First-principles data

Experiment gives unstrained BaSe (Fm-3m) a band gap of 3.6 eV. When rock-salt BaSe [Fm-3m] (-3% uniaxial strain along [111], other dimensions held) is calculated with LDA+SOC, the calculated band gap is 1.5 eV.
When TiWN [No. 156] is calculated with RPBE, the calculated band gap is 0.0 eV.
We ran HSE06@PBE on LiBC [No. 194] (uniaxially strained by +1% along [1-100]) and found that its calculated band gap is 1.6 eV.
When unstrained ZnS (zinc-blende, F-43m) is measured, the band gap is 3.67 eV (298 K, direct, optical absorption). When zinc-blende ZnS [F-43m] (+2.25% shear strain between [001] and [110]) is calculated with HSE06@PBE, the calculated band gap is 3.3 eV.
Experimentally, MgO (Fm-3m) has a band gap of 7.83 eV. We ran GW (G0W0@PBE) on wurtzite MgO [P63mc] and found that its calculated band gap is 5.7 eV.
As measured, MgGeN2 (Pna21) has a band gap of 4.28 eV (film, optical transmittance). We ran GW (G0W0@PBEsol) on MgGeN2 [No. 156] and found that its calculated band gap is 1.3 eV.
In the lab, Pb (Fm-3m) at ambient pressure shows a band gap of 0 eV (a metal, no gap). We ran LDA on fcc Pb (pressurized to 2 GPa) and found that its calculated band gap is 0.0 eV.
We ran WC on HfZrN2 [P-6m2] and found that its calculated band gap is 0.0 eV.
When ScB3N4 [P-43m] is calculated with HSE06, the calculated band gap is 4.2 eV.
When NaAsCO [No. 160] is calculated with PBEsol, the calculated band gap is 2.8 eV.
We ran PBEsol on fluorite-type HgF2 (pressurized to 6 GPa) and found that its calculated band gap is 0.8 eV.
We ran B3LYP on AlBAs2 [No. 160] (pressurized to 5 GPa) and found that its calculated band gap is 1.5 eV.
As measured, HfSiO4 (amorphous) has a band gap of 6.0 eV. When zircon-type HfSiO4 is calculated with PBEsol, the calculated band gap is 5.4 eV.
When AgAlSi [No. 129] is calculated with r²SCAN, the calculated band gap is 0.0 eV.
When AlBN2 [No. 160] is calculated with r²SCAN, the calculated band gap is 3.8 eV.
Measurements on InN (P63mc) at ambient pressure find a band gap of 0.7 eV (approximate). We ran HSE06 on wurtzite InN [P63mc] (at 6 GPa) and found that its calculated band gap is 0.9 eV.
Measurements on unstrained Ta (Im-3m) find a band gap of 0 eV (a metal, no gap). We ran PBEsol on bcc Ta (+0.5% (001) biaxial strain) and found that its calculated band gap is 0.0 eV.
Measurements on BN (hexagonal, P63/mmc) find a band gap of 6.0 eV (direct). We ran HSE06@PBE on w-BN and found that its calculated band gap is 6.6 eV.
When Na3ScIn2S6 [No. 12] is calculated with HSE06, the calculated band gap is 2.9 eV.
We ran LDA on Li2CuGe [F-43m] (on the lattice of Li2AuGe) and found that its calculated band gap is 0.0 eV.
When TiAgIrAl [No. 216] (at the lattice parameters of TiRuIrAl) is calculated with PBEsol, the calculated band gap is 0.0 eV.
When GeSi3 [No. 156] (-3% (0001) biaxial strain) is calculated with PBEsol (remark: doubtful: the gap is so narrow that the bands may be crossed or inverted), the calculated band gap is 0.1 eV.
In the lab, HfPd2Al (L2_1, Fm-3m) at ambient pressure shows a band gap of 0 eV (a metal, no gap). When Heusler HfPd2Al [Fm-3m] (at 16 GPa) is calculated with r²SCAN, the calculated band gap is 0.0 eV.
Experiment gives PdO (P42/mmc) a band gap of 1.0 eV. We ran HSE06 on tetragonal PdO and found that its calculated band gap is 0.9 eV.